Simulation summary

HSE06 gives V_S× (next to 3 In and 1 Mg) in Mg2TiIn3S8 (space group #166) (28 atoms/cell) (remark: doubtful) a computed widest gap near the Fermi level of 1.619 eV.
DD-r²SCANH gives InGa2Al5N8 (space group Pmm2) a computed widest gap near the Fermi level of 3.826 eV and a computed gap between filled and empty levels of 3.826 eV.
N12 gives V_S× (site 2 of 5) in a sheet of Sn4GeS5Se5 (30 atoms/cell) a computed widest gap near the Fermi level of 0.866 eV and a computed gap between filled and empty levels of 0.866 eV.
HSE06 predicts that Cu_i× in SrNi2TeO6 (space group #146) (40 atoms/cell) (remark: doubtful) has a computed widest gap near the Fermi level of 1.199 eV.
LDA predicts that F_O (site 5 of 7) in BaV2P4O14 (space group #2) (1/28 substitution) has a computed widest gap near the Fermi level of 1.338 eV and a computed gap between filled and empty levels of 0.000 eV.
WC gives C_As in Ga4NP2As (space group #25) (1/4 substitution) a computed widest gap near the Fermi level of 0.321 eV and a computed gap between filled and empty levels of 0.000 eV.
PBEsol+D3(BJ) gives B_Si in chalcopyrite-type ZnSiP2 (1/8 substitution) a computed widest gap near the Fermi level of 1.173 eV and a computed gap between filled and empty levels of 0.000 eV. Experimentally, ZnSiP2 (chalcopyrite, I-42d) has a band gap of 2.13 eV (300 K, pseudodirect, undoped).
HSE06 gives Ge substituting for Se in beta-GaSe (space group P63/mmc) (1 in 16) (remark: doubtful) a computed widest gap near the Fermi level of 0.784 eV. Measurements on undoped GaSe (hexagonal, P63/mmc) find a band gap of 2.09 eV.
HSE06 gives S_Se (next to 3 Ba, 2 Ca and 1 Sr) in Ba2SrCaSe4 (space group #10) (1/24 substitution) a computed widest gap near the Fermi level of 2.804 eV and a computed gap between filled and empty levels of 2.804 eV.
HLE16 gives In_i× in ScIn6GaN8 (space group #6) (32 atoms/cell) a computed widest gap near the Fermi level of 0.443 eV and a computed gap between filled and empty levels of 0.000 eV.
r²SCANh gives Ga_In× in In2Ga2Al3Sb7 (space group #44) (28 atoms/cell) a computed widest gap near the Fermi level of 1.212 eV and a computed gap between filled and empty levels of 1.212 eV.
r2SCAN gives I_S (site 3 of 3) in hexagonal Ga2S3 (1/18 substitution) a computed widest gap near the Fermi level of 1.577 eV and a computed gap between filled and empty levels of 0.000 eV. Experimentally, undoped Ga2S3 (Cc) has a band gap of 3.2 eV.
r²SCAN+rVV10 predicts that Sb_Te in Ge4S2SeTe (space group #9) (1/4 substitution) has a computed widest gap near the Fermi level of 0.451 eV and a computed gap between filled and empty levels of 0.000 eV.
HSE06 predicts that MgBeSe2 (space group #8) has a computed widest gap near the Fermi level of 3.696 eV and a computed gap between filled and empty levels of 3.696 eV.
HSE12s gives As_Sb (site 1 of 3) in Al2PSb (space group #8) (As doping level: 11.1%) a computed widest gap near the Fermi level of 1.416 eV and a computed gap between filled and empty levels of 1.416 eV.
LDA gives Ag_Al in rocksalt AlN (1/27 substitution) a computed widest gap near the Fermi level of 2.997 eV and a computed gap between filled and empty levels of 0.000 eV. Measurements on undoped AlN (P63mc) find a band gap of 6.1 eV (direct).
HSE06 gives P_i× in RbGaP (space group #12) (36 atoms/cell) a computed widest gap near the Fermi level of 0.997 eV and a computed gap between filled and empty levels of 0.000 eV.
AM05 gives Cd_V (site 1 of 2) in MnV2ZrO6 (space group #146) (1/8 substitution) a computed widest gap near the Fermi level of 0.406 eV and a computed gap between filled and empty levels of 0.000 eV.
HSE06 predicts that Nb_V (site 2 of 2) in SrTa2V2O11 (space group #8) (1/4 substitution) has a computed widest gap near the Fermi level of 4.345 eV and a computed gap between filled and empty levels of 4.345 eV.
HSE06 gives RbSO2H (space group #12) a computed widest gap near the Fermi level of 4.841 eV and a computed gap between filled and empty levels of 4.841 eV.
CAM-B3LYP predicts that Pb substituting for Sr in SrWO4 (space group C2/c) (1 in 4) has a computed widest gap near the Fermi level of 8.331 eV and a computed gap between filled and empty levels of 8.331 eV.
HSE06 gives Sn_Bi in Ba2ScBiO6 (space group #225) (1/4 substitution) a computed widest gap near the Fermi level of 3.055 eV, a computed gap between filled and empty levels of 0.000 eV and a largest spin moment on one atom of 0.108 μB.
HSE06 gives Re_Fe in K2FeC4O4 (space group #70) (1/4 substitution) a computed widest gap near the Fermi level of 2.127 eV, a computed gap between filled and empty levels of 0.855 eV, a net spin moment of the cell of 1 μB and a largest spin moment on one atom of 0.106 μB.
HSE06 predicts that Cl substituting for O (site 1 of 3) in B-V2O5 (space group C2/c) (10% Cl) (remark: doubtful) has a computed widest gap near the Fermi level of 1.331 eV. Experiment gives undoped V2O5 (orthorhombic Pmmn) an optical gap of 2.08 eV (powder, 300 K, UV-vis diffuse reflectance).
HISS gives Co_i× in HgCoC4N4S4 (space group #5) (28 atoms/cell) a computed widest gap near the Fermi level of 1.828 eV, a computed gap between filled and empty levels of 1.828 eV, a net spin moment of the cell of 7 μB and a largest spin moment on one atom of 2.592 μB.
LDA predicts that Rb substituting for K (6-fold site) in K2NaBP2 (space group C2/m) (1 in 12) has a computed widest gap near the Fermi level of 1.548 eV and a computed gap between filled and empty levels of 1.548 eV.
PBEsol predicts that V_Mn× (site 1 of 2) in MgMn2P2O8F2 (space group #2) (30 atoms/cell) has a computed widest gap near the Fermi level of 0.657 eV and a computed gap between filled and empty levels of 0.657 eV.
r²SCAN+rVV10 gives a neutral S vacancy (site 6 of 6) in PbCdS2 (space group P1) (24-atom cell) a computed widest gap near the Fermi level of 1.008 eV and a computed gap between filled and empty levels of 1.008 eV.
DD-RSH-CAM predicts that YBiO2F2 (space group P-4m2) has a computed widest gap near the Fermi level of 4.099 eV and a computed gap between filled and empty levels of 4.099 eV.
HSE06 predicts that Mg_In (site 2 of 4) in In4Ga3P3Sb4 (space group #1) (1/8 substitution) has a computed widest gap near the Fermi level of 0.406 eV and a computed gap between filled and empty levels of 0.000 eV.
DD-PBE0 predicts that Li6S2Se (space group #12) has a computed widest gap near the Fermi level of 4.692 eV and a computed gap between filled and empty levels of 4.692 eV.
HSE06 predicts that a neutral H interstitial in MgCd5S2Te4 (space group P1) (24-atom cell) has a computed widest gap near the Fermi level of 0.889 eV and a computed gap between filled and empty levels of 0.000 eV.